Calculated properties

| formula | symmetry | system | method | remark | result | measured |
|---|---|---|---|---|---|---|
| Rh2O3 | Pbcn | - | vdW-DF3-opt2 | - | calculated min. direct gap 0.606 eV | Rh2O3 (III, Pbca): band gap = 1.2 eV |
| Na5GaGe2 | P21/m | (001) surface, 8.1 Å film | hybrid DFT (HSE06) | - | calculated min. direct gap 0.588 eV | - |
| IrBiSe | P21/c | (100) surface, 12.7 Å film | BEEF-vdW | doubtful: the gap is so narrow that the bands may be crossed or inverted | calculated min. direct gap 0.178 eV | - |
| Ga4Se3S | Cm | sheet, 2 layers | DFT (LDA) | - | calculated min. direct gap 1.573 eV | - |
| monoclinic CaPS3 | C2/m, #12 | nanosheet, 2L | HSE06+D3(BJ) | - | calculated min. direct gap 3.687 eV | - |
| (11-20)-oriented trigonal BiGeLiTe3 surface | P3m1, #156 | 4.3 Å slab | hybrid DFT (HSE06) | - | calculated min. direct gap 1.913 eV | - |
| monoclinic SSb6Te8 | Cm, #8 | nanosheet, 1-layer slab | MS0 | - | calculated min. direct gap 0.864 eV | - |
| (010)-oriented monoclinic AsGa4N2P surface | Cm, #8 | 5.3 Å slab | hybrid DFT (HSE06) | - | calculated min. direct gap 1.858 eV | - |
| ScAlO3 perovskite | Pnma | (100) surface, 10.4 Å film | WC | - | calculated min. direct gap 3.387 eV | - |
| Hf3TiS5Se3 | Cm | - | HSE06+D3(BJ) | - | calculated min. direct gap 1.232 eV; hole effective mass mh* harmonically averaged over directions 0.332 m₀ | - |
| (110)-oriented orthorhombic Ca3H2Pb surface | Cmcm, #63 | 13.9 Å slab | HSEsol | - | calculated min. direct gap 0.361 eV | - |
| BaMg2O3 | Immm | (100) surface, 7.1 Å film | hybrid DFT (HSE06) | - | calculated min. direct gap 3.961 eV | - |
| Na2HgF4 | C2/m | (001) surface, 10.2 Å film | hybrid DFT (HSE06) | - | calculated min. direct gap 4.404 eV | - |
| (010)-oriented monoclinic Cd2S2TeZn surface | Cm, #8 | 8.3 Å slab | hybrid DFT (HSE06) | - | calculated min. direct gap 2.639 eV | - |
| (110)-oriented tetragonal AlInN4Sc2 surface | P4/mmm, #123 | 4.4 Å slab | hybrid DFT (HSE06) | - | calculated min. direct gap 1.467 eV | - |
| (11-20)-oriented hexagonal LiPSr surface | P63/mmc, #194 | 8.7 Å slab | hybrid DFT (HSE06) | - | calculated min. direct gap 1.544 eV | - |
| (11-20)-oriented trigonal AsCuMg surface | P3m1, #156 | 8.2 Å slab | hybrid DFT (HSE06) | - | calculated min. direct gap 0.651 eV | - |
| hexagonal PtTe2 | P63mc, #186 | nanosheet, 2L | HSE06+D3(BJ) | doubtful | calculated min. direct gap 1.140 eV | PtTe2 (1T monolayer, P-3m1): band gap = 0.51 eV (monolayer, film, scanning tunneling spectroscopy) |
| (100)-oriented tetragonal Ag2BGaS4 surface | I-4, #82 | 5.5 Å slab | DFT (r2SCAN) | - | calculated min. direct gap 1.937 eV | - |
| (110)-oriented tetragonal Pb4SSe2Te surface | P4/mmm, #123 | 12.3 Å slab | hybrid DFT (HSE06) | - | calculated min. direct gap 1.236 eV | - |
| (010)-oriented orthorhombic P3Tc surface | Pnma, #62 | 4.6 Å slab | HISS | - | calculated min. direct gap 1.214 eV | - |
| CaRhSiN | P4/nmm | (100) surface, 3.9 Å film | hybrid DFT (HSE06) | - | calculated min. direct gap 0.651 eV | - |
| (11-20)-oriented trigonal C4HfSi2W surface | P3m1, #156 | 8.0 Å slab | HSE12s+SOC | - | calculated min. direct gap 0.553 eV | - |
| rhombohedral Cl6Cu2Sn | R3, #146 | - | HISS | - | calculated min. direct gap 3.010 eV; hole effective mass mh* harmonically averaged over directions 3.037 m₀ | - |
| CsTl2NbTe4 | I-42m | (100) surface, 20.5 Å film | HISS | - | calculated min. direct gap 2.035 eV | - |
| trigonal BaMg2O8P2 | P-3, #147 | - | HISS | - | calculated min. direct gap 7.583 eV | - |
| (11-20)-oriented rhombohedral F6PbPd surface | R-3m, #166 | 3.7 Å slab | HSE12s | - | calculated min. direct gap 3.914 eV | - |
| AlB2P2As | I-4m2 | - | HSE12 | - | calculated min. direct gap 1.714 eV; hole effective mass mh* harmonically averaged over directions 0.293 m₀ | - |
| trigonal Cu2P2Th | P-3m1, #164 | - | TASK | - | calculated min. direct gap 1.042 eV | - |
| (11-20)-oriented trigonal Cl6CoLiRb2 surface | P-3m1, #164 | 10.3 Å slab | DFT (r2SCAN) | - | calculated min. direct gap 1.357 eV | - |
| (11-20)-oriented hexagonal BaNiO3 surface | P63mc, #186 | 5.6 Å slab | DFT (r2SCAN) | - | calculated min. direct gap 1.560 eV | - |
| GeSiO4 | P-421m | (001) surface, 11.2 Å film | PBE0@PBE | - | calculated min. direct gap 3.712 eV | - |